Calculations on the tetragonal ordered ZnSe0.2Te0.8(100) surface (#119) (4.2 Å thick) with PBEsol yield a surface energy of 0.29 J/m². Calculations on triclinic BaAg2SnSe3Te (#1) with HSE06 (remark: doubtful) yield a theoretical widest gap near the Fermi level of 0.565 eV. Calculations on monoclinic ordered Na0.5Li0.5B6C (#6) with PBEsol (remark: doubtful) yield a hole mass (harmonic mean over directions) of 0.608 m_e. With EAM (force field), we obtain for the monoclinic W6Ag(001) surface (#12) (10.5 Å thick) a surface energy of 3.28 J/m². Calculations on the monoclinic ScWN3(010) surface (#11) (5.2 Å thick) with optB88-vdW (remark: doubtful: it includes the strain energy of another functional's geometry) yield a surface energy of 1.69 J/m². In experiments on GeCu2O4 (I41/amd), the ordered moment is 0.89 μB (for Cu, roughly, at 2 K, by neutron diffraction, on a powder). With B3PW91, we obtain for spinel GeCu2O4 (#141) a theoretical widest gap near the Fermi level of 3.079 eV, a theoretical gap between filled and empty levels of 3.079 eV and a largest spin moment on one atom of 0.713 μB. Calculations on monoclinic Co2Hf3Ge4 (#12) with HSEsol yield a density of states within about 0.2 eV of the Fermi level of 0.354 states/eV per atom. Calculations on monoclinic Pt3TeS2Se3 (#8) with rVV10 yield a density of states within about 0.4 eV of the Fermi level of 0.286 states/eV per atom. Calculations on monoclinic Mg3CdZn2Te3S3 (#6) with r2SCAN yield a theoretical band gap of 1.38 eV. With HSE06, we obtain for a neutral Ir vacancy in IrAlF6 (R-3) (32-atom cell) a mean outward shift of the defect site's first shell of neighbours of 0.260 Å and a largest shift of a host atom of 0.265 Å. Calculations on a slab cut parallel to the (110) plane of LaAgCu (roughly 8 angstroms thick, using the ordered phase's crystallographic axes, outermost lanthanum atoms replaced by lutetium) with BEEF-vdW yield a work function of 3.18 eV. With HISS, we obtain for the (010) surface of CaScCuSe3 (P21/m) (7.7 Å film) an electron affinity of 3.15 eV.